compound & symmetry & system & theory & remark & result & observed \\
\hline
Fe$_6$Ge$_2$B(10-10) surface & P-62m & - & RPBE & - & oxygen adsorption energy calculated with the RPBE functional -0.344 eV & - \\
tetragonal indium monotelluride & - & - & HSE06 & - & calculated E$_g$ 0.14 eV & band gap 0.4 eV (tetragonal TlSe-type, 77 K, scanning tunnelling spectroscopy) \\
monazite-type LaAsO4 & P21/c & - & r2SCAN & - & depth of the in-gap state of the self-trapped hole 2.52 eV; energy gain upon hole self-trapping 0.90 eV; STH level depth on oxygen 2.52 eV & - \\
SrMgF4 & P21 & (100) surface & r2SCAN & - & CO adsorption energy E$_{ads}$ from the exchange-correlation functional used in this trial -0.218 eV; internal bond length r of CO(ads) 1.123 Å & - \\
Ta$_2$AlC MAX phase & - & neutral Al vacancy ($\mathrm{V_{Al}}$), under aluminum-rich conditions & r2SCAN & - & defect formation energy 2.95 eV & - \\
Sr2PtN2 & I4/mmm & neutral N vacancy, N-rich & r2SCAN & - & defect formation energy 1.52 eV & - \\
TaVO4 & I41md & - & r²SCAN+U & - & highest magnetic moment on any atom 1.54 μ_B; magnetisation μ$_{0M}$ 0.35 T; energy change from FM to the most stable non-FM ordering 6 meV per magnetic atom & - \\
BaPtAs(201) surface & P2$_1$3 & - & r2SCAN & - & work function φ 2.96 eV & - \\
Cd$_2$SeO$_5$ & C2/c & - & HSE06 & - & calculated E$_g$ 1.79 eV & - \\
Ag$_2$MgSiS$_4$ & I-42m & - & HSE06 & - & calculated direct band gap 2.73 eV & - \\
ScZr$_4$N & C2/c & - & r2SCAN & - & E$_{form}$ -0.67 eV atom⁻¹ & - \\
K3BiO4 & P2/c & - & r2SCAN & - & calculated density 4.69 g/cm3; formation energy ΔE$_{cp}$ relative to the most competing phases -44 meV atom⁻¹; crystal binding energy relative to isolated atoms 3.46 eV atom⁻¹ & - \\
Cd2ZnTe3 & Cc & Cr on Zn's site & r²SCAN+rVV10, against HSE06's band edges & - & donor ionisation energy (E$_C$ − E$_D$) 1.35 eV; E$_A$ − E$_V$ 1.30 eV; deepest defect energy level (above the VBM or below the CBM, whichever is closer) 0.46 eV & - \\
HoGa$_2$ (holmium digallide) & P6/mmm & - & r2SCAN & - & volume 20.4 A^3/atom & volume 20.51 Å³/atom (diffraction) \\
AgVAs2Se6 & P1 & - & r²SCAN+rVV10 & the magnetic order is undecided & highest magnetic moment on any atom 1.79 μ_B; magnetisation μ$_{0M}$ 0.10 T; energy change from FM to the most stable non-FM ordering 2 meV per magnetic atom & - \\
Ca5Ge2N6 & C2/c & (111) surface & r2SCAN & - & surface energy 1.09 J/m² & - \\
stibioclaudetite (SbAsO$_3$) & - & - & r²SCAN+rVV10 & - & E$_{exf}$ per unit area 23.7 meV/Å² & - \\
CuNb$_4$Te$_2$Se$_6$(100) surface & C2/m & - & r²SCAN+D4 & - & work function φ 5.30 eV & - \\
ordered CuGa$_{0.5}$Al$_{0.5}$S$_2$ & I-4 & N interstitial ($\mathrm{N_{i}}$) & r²SCAN, against HSE06's band edges & - & donor ionisation energy (E$_C$ − E$_D$) 2.03 eV; E$_A$ − E$_V$ 1.59 eV; deepest defect energy level (above the VBM or below the CBM, whichever is closer) 1.02 eV & - \\
Li6Co5(P2O7)4 & P-1 & - & r²SCAN+U & - & calculated density 3.43 g/cm3; formation energy ΔE$_{cp}$ relative to the most competing phases 4 meV atom⁻¹ & - \\
ErBi (erbium bismuthide) & Fm-3m & - & r²SCAN+rVV10 & - & B$_0$ 63 GPa & - \\
Mg2CdZn2S5 & I-4m2 & - & r²SCAN+rVV10 & - & calculated density 3.47 g/cm3; formation energy ΔE$_{cp}$ relative to the most competing phases 36 meV atom⁻¹; crystal binding energy relative to isolated atoms 3.55 eV atom⁻¹ & - \\
Ni2NdGe2 & I4/mmm & - & r2SCAN & - & E$_{form}$ -0.72 eV atom⁻¹ & - \\
Ca$_{24}$Ti$_3$SnO$_{32}$(210) surface & Pm-3m & - & r2SCAN & - & surface energy 1.21 J/m² & - \\
Cu$_2$ZnSiTe$_2$S$_2$ & Fmm2 & - & r²SCAN+rVV10 & - & calculated density 5.15 g/cm3; formation energy ΔE$_{cp}$ relative to the most competing phases 79 meV atom⁻¹; crystal binding energy relative to isolated atoms 3.60 eV atom⁻¹ & - \\
Cu$_2$MgSnSe$_4$ (copper magnesium tin selenide) & I-42m & - & the study of doping limits (r²SCAN, against HSE06's band edges) & - & p-type doping limit above the VBM 0.21 eV; n-type Fermi-level limit below E$_C$ 0.25 eV; max(n-type doping limit below CBM, p-type doping limit above VBM) 0.25 eV & - \\
ordered ZnSn$_{0.5}$Si$_{0.5}$N$_2$ & Pmn2$_1$ & - & HSE06 & - & calculated direct band gap 2.59 eV; calculated E$_g$ (with SOC) 2.59 eV; calculated density 5.90 g/cm3; formation energy ΔE$_{cp}$ relative to the most competing phases 34 meV atom⁻¹ & - \\
TlV3O8 & P21/m & (10-2) surface & r2SCAN & - & surface energy 0.27 J/m² & - \\
Sc6FeAs2 & P-62m & - & r2SCAN & - & calculated density 4.39 g/cm3; formation energy ΔE$_{cp}$ relative to the most competing phases 23 meV atom⁻¹; crystal binding energy relative to isolated atoms 4.58 eV atom⁻¹; DOS at E$_F$ 0.77 per eV per atom & - \\
PbNi$_8$Co$_3$(PO$_4$)$_8$ & P1 & - & r²SCAN+U & - & B$_0$ 99 GPa & - \\
Hf$_2$TaC$_2$ & C2/c & - & r2SCAN & - & net magnetization 0.00 μB per atom & - \\
CrGa$_4$(110) surface & Im-3m & - & r2SCAN & - & non-dissociative H$_2$O adsorption energy with the r2SCAN functional -0.59 eV & - \\